r²SCAN+rVV10 run on RhCu8 in I4/mmm finished: mean atomic volume = 12 Å3/atom
r²SCAN+SOC run on tetragonal Ni2BaP2 in I4/mmm, under an applied pressure of 3 GPa finished: mean atomic volume = 18 Å3/atom
r2SCAN run on rhombohedral AlNb2C in R3m finished: mean atomic volume = 15 Å3/atom
LDA run on tetragonal AlIn2PSb2 in I-4m2 finished: elastic modulus C33 = 83.15 GPa, elastic modulus C44 = 36.67 GPa, isotropic Poisson ratio (VRH) = 0.284, HV (empirical estimate) = 4.292 GPa, vL (polycrystal) = 4.322 km/s, transverse acoustic velocity vT in polycrystalline form = 2.373 km/s
HSEsol run on orthorhombic GaCu2Y2 in Cmmm finished: density of electronic states g(E) within roughly 0.2 eV on either side of the Fermi level = 0.457 states/eV per atom
r²SCAN+rVV10 run on PdSnS3 in C2/m finished: hole effective mass mh* harmonically averaged over directions = 1.541 m_0, frequency of the highest optical mode at Γ in the computed cell = 387.0 cm-1
r2SCAN run on TiReSi in P-62m finished: density of electronic states g(E) within roughly 0.2 eV on either side of the Fermi level = 0.238 states/eV per atom
PET-OMAD-S (machine-learned potential) run on tetragonal Ga2HfMg in P4/mmm finished: Voigt–Reuss–Hill shear modulus = 51.04 GPa, polycrystalline Young's modulus (Hill) = 126.3 GPa, elastic modulus C11 = 130.6 GPa, elastic modulus C12 = 39.02 GPa, elastic modulus C13 = 58.32 GPa, elastic modulus C33 = 159.6 GPa
AM05 run on trigonal SnRu2MnSc2 in P-3m1 (remark: doubtful: it includes the strain energy of another functional's geometry) finished: heat of formation = -0.3 eV per atom
HSE06 run on monoclinic GaTaSeCl4 in C2 finished: calculated energy gap = 2.5 eV
HSE06 run on VNb2CN2 in I4/mmm finished: mean atomic volume = 10 Å3/atom
HISS run on tetragonal AgPdSc in I4mm finished: calculated energy gap = 0.0 eV
PBEsol+DMFT run on rhombohedral AlV2C in R-3m finished: max. long-lived d moment (PM state) = 0.214 μB, highest instantaneous on-site magnetic moment of the d electrons = 1.802 μB, quasiparticle mass enhancement = 1.250
WC run on tetragonal CaGeN in P4/nmm finished: lowest zone-centre optic mode frequency (negative when imaginary) = 117.4 cm-1
r²SCAN+rVV10 run on trigonal SnI2 in P3m1, cell parameters taken from PbI2 finished: mean nearest-neighbour distance = 3.203 angstrom, mean bond length between the Sn site and its 6 nearest neighbours = 3.203 angstrom
SevenNet-0 (machine-learned potential) run on hexagonal Cu2V in P6/mmm finished: mean atomic volume = 12 Å3/atom
HSE06+D3(BJ) run on trigonal PbInS3 in P-31m finished: calculated energy gap = 0.6 eV
PET-OMat-S (machine-learned potential) run on Zr2CuP in Amm2 finished: heat of formation = -0.9 eV per atom
PBEsol run on monoclinic Al3SeS in P2/m finished: heat of formation = -0.4 eV per atom
r²SCAN+SOC run on triclinic Zr3Y3Sb2As4 in P-1 (remark: doubtful: it includes the strain energy of another functional's geometry) finished: heat of formation = -1.4 eV per atom
PBEsol run on hexagonal InCu in P6/mmm finished: ρ × λ parallel to the c axis = 10.20 10⁻¹⁶ Ω m²
r2SCAN run on cubic ordered MgTe0.25S0.75 in P-43m finished: frequency of the highest optical mode at Γ in the computed cell = 344.9 cm-1, alloy formation enthalpy from the F-43m parent compounds MgTe and MgS = 47.94 meV per atom
HSE06 run on cubic InNaRb2F6 in Fm-3m finished: calculated Eg (direct) = 7.705 eV
PBEsol run on orthorhombic Al4AuPt5Ca2 in Cmmm finished: maximum first-shell Au–neighbour separation r_max = 2.791 angstrom
r2SCAN run on orthorhombic AuZr2P in Amm2 finished: heat of formation = -0.9 eV per atom
PET-OMat-S (machine-learned potential) run on Sr4BrCl3I4 in P1 (remark: doubtful: it includes the strain energy of another functional's geometry) finished: alloy formation enthalpy from the C2/m parent compounds SrBrI and SrClI = 9.592 meV per atom
LDA run on SnGe4Se4Te in R3m, -0.75% biaxial strain in the (0001) plane (remark: doubtful: the gap is so narrow that the bands may be crossed or inverted) finished: calculated Eg (direct) = 0.405 eV
EAM (force field) run on orthorhombic W5Ta3 in Cmmm finished: bulk modulus B = 260 GPa
LDA run on orthorhombic ZnIrPt2 in Cmmm, cell parameters taken from Pt2NiZn finished: calculated energy gap = 0.0 eV
GW (G0W0@PBEsol) run on trigonal PtCsO6I in P312 finished: calculated energy gap = 3.9 eV
LDA run on trigonal W2ZrS2Se4 in P-3m1 finished: density of electronic states g(E) within roughly 0.2 eV on either side of the Fermi level = 0.324 states/eV per atom
PET-OMAD-S (machine-learned potential) run on monoclinic HfO2, under an applied pressure of 2 GPa (remark: without LO-TO splitting) finished: highest phonon wavenumber at q = 0 (without LO–TO splitting) = 751 cm-1 [expt.: HfO2 (P21/c) at ambient pressure: highest zone-centre phonon = 773 cm⁻¹ (Raman scattering)]